Calculated properties

According to Tersoff (force field), monoclinic GeSi₁₁ in Cm, no. 8 has a shear modulus (VRH average) of 52.52 GPa, a polycrystalline Young's modulus (Hill) of 133.2 GPa, a Poisson's ratio (Hill) of 0.268, an empirically estimated Vickers hardness of 7.930 GPa, a speed of sound (longitudinal, polycrystalline) of 7.972 km/s and a speed of sound (shear waves, polycrystal) of 4.486 km/s.
According to MACE-MPA-0 (machine-learned potential), monoclinic Hg₃S₂Se in Cm, no. 8 has a shear modulus (VRH average) of 13.40 GPa, a polycrystalline Young's modulus (Hill) of 36.53 GPa, a Poisson's ratio (Hill) of 0.363, a speed of sound (longitudinal, polycrystalline) of 2.929 km/s, a speed of sound (shear waves, polycrystal) of 1.359 km/s and an elastic Debye temperature θ_D of 149.3 K.
According to DFT (PBEsol), Al4PAs3 in Pmm2 has a shear modulus (VRH average) of 40.95 GPa, a polycrystalline Young's modulus (Hill) of 104.1 GPa, a Poisson's ratio (Hill) of 0.271, an empirically estimated Vickers hardness of 6.184 GPa and a speed of sound (longitudinal, polycrystalline) of 6.203 km/s.
According to MACE-MPA-0 (machine-learned potential), cubic CoCrRuSi in F4̄3m, no. 216 has a shear modulus (VRH average) of 60.19 GPa, a polycrystalline Young's modulus (Hill) of 165.4 GPa, an elastic stiffness constant C11 of 255.0 GPa, an elastic stiffness constant C12 of 200.6 GPa, an elastic stiffness constant C44 of 101.6 GPa and a Poisson's ratio (Hill) of 0.374.
At the SevenNet-l3i5 (machine-learned potential) level, AlBAs2 in R3m (on the lattice of AlBP2) shows a shear modulus (VRH average) of 29.68 GPa, a polycrystalline Young's modulus (Hill) of 82.23 GPa, an elastic stiffness constant C11 of 156.1 GPa, an elastic stiffness constant C12 of 77.45 GPa, an elastic stiffness constant C13 of 106.2 GPa and an elastic stiffness constant C33 of 212.7 GPa.
According to PET-OMat-S (machine-learned potential), rhombohedral Zn₂BVO₆ in R3, no. 146 has a shear modulus (VRH average) of 49.43 GPa, a polycrystalline Young's modulus (Hill) of 131.4 GPa, an elastic stiffness constant C11 of 256.8 GPa, an elastic stiffness constant C12 of 109.4 GPa, an elastic stiffness constant C13 of 59.26 GPa and an elastic stiffness constant C33 of 204.7 GPa.
According to PET-OMAD-S (machine-learned potential), orthorhombic GaInAsP in Pmm2, no. 25 has a shear modulus (VRH average) of 32.05 GPa and a polycrystalline Young's modulus (Hill) of 82.43 GPa.
At the MACE-MPA-0 (machine-learned potential) level, trigonal AlGa₂N₂P in P3m1, no. 156 shows a shear modulus (VRH average) of 56.54 GPa, a polycrystalline Young's modulus (Hill) of 144.2 GPa, an elastic stiffness constant C11 of 175.3 GPa, an elastic stiffness constant C12 of 65.47 GPa, an elastic stiffness constant C13 of 65.73 GPa and an elastic stiffness constant C33 of 220.2 GPa.
According to DFT (PBEsol), trigonal elemental selenium in P3₂21, no. 154 has a shear modulus (VRH average) of 19.51 GPa, a polycrystalline Young's modulus (Hill) of 47.81 GPa, an elastic stiffness constant C11 of 36.83 GPa, an elastic stiffness constant C12 of 10.49 GPa and an elastic stiffness constant C13 of 28.83 GPa. As measured, it has a shear modulus of 6.46 GPa (gray), a Young's modulus of 23.4 GPa (hexagonal, isotropic average from single-crystal elastic constants, ultrasonics), a C11 of 18.7 GPa (hexagonal, single crystal, 300 K), a C12 of 6.6 GPa (at room temperature, on a single crystal) and a C13 of 20.2 GPa (single crystal).
According to PET-OMat-S (machine-learned potential), monoclinic Al₂GaPAs₂ in Cm, no. 8 has a shear modulus (VRH average) of 41.72 GPa, a polycrystalline Young's modulus (Hill) of 104.2 GPa, a Poisson's ratio (Hill) of 0.249, an empirically estimated Vickers hardness of 6.299 GPa, a speed of sound (longitudinal, polycrystalline) of 5.794 km/s and a speed of sound (shear waves, polycrystal) of 3.348 km/s.
According to PET-OMat-S+D3(BJ) (machine-learned potential), tetragonal ZnHg₂Te₃ in I4̄m2, no. 119 has a shear modulus (VRH average) of 14.81 GPa, a polycrystalline Young's modulus (Hill) of 39.76 GPa, an elastic stiffness constant C11 of 66.47 GPa, an elastic stiffness constant C12 of 22.53 GPa, an elastic stiffness constant C13 of 36.70 GPa and an elastic stiffness constant C33 of 53.14 GPa.
At the PET-OMat-S (machine-learned potential) level, tetragonal ZrFe₂BaO₆ in P4/mmm, no. 123 shows a shear modulus (VRH average) of 56.01 GPa, a polycrystalline Young's modulus (Hill) of 149.1 GPa, an elastic stiffness constant C11 of 244.5 GPa, an elastic stiffness constant C12 of 123.7 GPa, an elastic stiffness constant C13 of 82.10 GPa and an elastic stiffness constant C33 of 259.2 GPa.